Computed values

PBEsol predicts that orthorhombic ordered Ba0.5Sr0.5ZrO3 (Pmm2) (-1.5% uniaxial strain along [010]) (remark: doubtful) has a hole mass (harmonic mean over directions) of 1.375 m_e.

r2SCAN+D3(BJ)-ATM gives rhombohedral TiSiC2 (R3m) (+0.8% uniaxial strain along [0001]) a volume of 11.7 Å³/atom.

PBEsol predicts that CdI2-type ferrous chloride (started as C2/m) has a net magnetic moment of 1.33 μB/atom. Experimentally, FeCl2 (R-3m) has a saturation moment per atom of 1.467 μB (single crystal, in a saturating field, 4.2 K, saturation magnetisation above the metamagnetic transition).

PBE gives cubic ordered Mg0.5Zn0.5In2O4 (F-43m) (-1% biaxial strain in the (001) plane) a mean electron effective mass of 0.20 m_e.

PBE+D3 predicts that trigonal LaCeCu2Sn2 intermetallic (P-3m1) (remark: doubtful) has a density of states within about 0.2 eV of the Fermi level of 1.204 states/eV per atom and a spin polarisation near the Fermi level of 72.08 %.

AM05 predicts that SrMgTe2 (P4/mmm) has an elastic constant C44 of 16.31 GPa, a Poisson's ratio (Hill average) of 0.250, a longitudinal speed of sound in a polycrystal of 3.801 km/s, a transverse speed of sound in a polycrystal of 2.196 km/s and an elastic Debye temperature of 228.6 K.

r2SCAN+rVV10 predicts that 6H-PbI2 (P3m1) has a bulk modulus of 14 GPa. In experiments on PbI2 (CdI2 type, P-3m1), the bulk modulus is 15.44 GPa (298 K, adiabatic, Hill average from single-crystal constants, Brillouin scattering).

PBE predicts that tetragonal V4Ni8CuB2 (vanadium nickel copper boride) (I-42m) has a lattice constant a of 9.192 Å and a lattice constant c of 4.045 Å.

PBE predicts that NaCl-type lanthanum monosulfide has an elastic constant C44 of 19.56 GPa, a Poisson's ratio (Hill average) of 0.305, a longitudinal speed of sound in a polycrystal of 4.881 km/s, a transverse speed of sound in a polycrystal of 2.584 km/s and an elastic Debye temperature of 291.8 K. As measured, it has a Debye temperature of 276 K (calorimetric, low-temperature specific heat).

PET-OMAD-S (machine-learned potential) predicts that orthorhombic ordered WSi1.5Ge0.5 (Amm2) has a volume of 13.8 Å³/atom.

PBE gives cubic cesium iodide (Pm-3m) (on the lattice of CsBr) a mean electronic relative permittivity of 3.652, a long-wavelength refractive index (mean over directions) of 1.911 and a birefringence (extraordinary less ordinary index) of 0.000. In the lab, unstrained CsI (Pm-3m) shows an electronic permittivity of 3.04 (infrared optical spectra) and a refractive index of 1.74 (infrared).

LDA predicts that CsCl-type ruthenium aluminide (on the lattice of RuSi) has a bulk modulus of 300 GPa. When unstrained RuAl (Pm-3m) is measured, the bulk modulus is 208 GPa.

MACE-MPA-0+D3(BJ) (machine-learned potential) gives La2OSe2 (Pnma) a volume of 24.1 Å³/atom.

PBEsol predicts that TaAs2 (C2/m) (+1.6% biaxial strain in the (010) plane, other dimensions held) has an energy relative to the unstrained cell of 10.29 meV/atom and a mean in-plane stress, positive in tension of 5.707 GPa.

PBEsol predicts that Heusler FeCo2In (Fm-3m) has a lattice constant a of 5.883 Å, a density of 9.414 g/cm³, a mean distance to the nearest neighbour of 2.547 Å, a shortest distance from In to its first shell of neighbours of 2.547 Å and a longest distance from In to its first shell of neighbours of 2.547 Å. In experiments on FeCo2In (Fm-3m), a = 5.716 Å (diffraction).

PBE gives monoclinic ordered AlP0.5As0.5 (Cm) a formation energy of -0.56 eV/atom.

PET-OMAD-S (machine-learned potential) gives tetragonal KGaCuAs2 (potassium gallium copper arsenide) (P-4m2) a volume of 24.7 Å³/atom.

PBE gives tetragonal Ruddlesden-Popper Sr3Hf2O7 (at 10 GPa) a calculated band gap of 3.74 eV.

WC gives orthorhombic MoVSe4 (molybdenum vanadium selenide) (Cmmm) a density of states within about 0.2 eV of the Fermi level of 0.881 states/eV per atom, a spin polarisation near the Fermi level of 11.15 % and a largest spin moment on one atom of 0.377 μB.

PBE predicts that orthorhombic W2MoO9 (tungsten molybdenum oxide) (Cmmm) (at 10 GPa) has a lattice constant a of 7.315 Å, a lattice constant b of 12.63 Å, a lattice constant c of 3.774 Å, a density of 5.784 g/cm³, a mean distance to the nearest neighbour of 1.887 Å and a shortest distance from W to its first shell of neighbours of 1.887 Å.

PBEsol predicts that tetragonal Sr2ZrSnO6 (strontium zirconium tin oxide) (I4/m) (-0.75% biaxial strain in the (001) plane) (remark: doubtful) has a hole mass (harmonic mean over directions) of 2.519 m_e.

r2SCAN gives cubic ordered Cd0.25Hg0.75Se (P-43m) (-1% biaxial strain in the (001) plane) a volume of 29.4 Å³/atom.

PBE gives CaF2-type nickel disilicide a formation energy of -0.35 eV/atom. In the lab, it shows a formation enthalpy of -87 kJ/mol, or -0.3 eV/atom.

PBE predicts that Ba2OTe (P3m1) (at 3 GPa) has a change in volume of -10.30 %.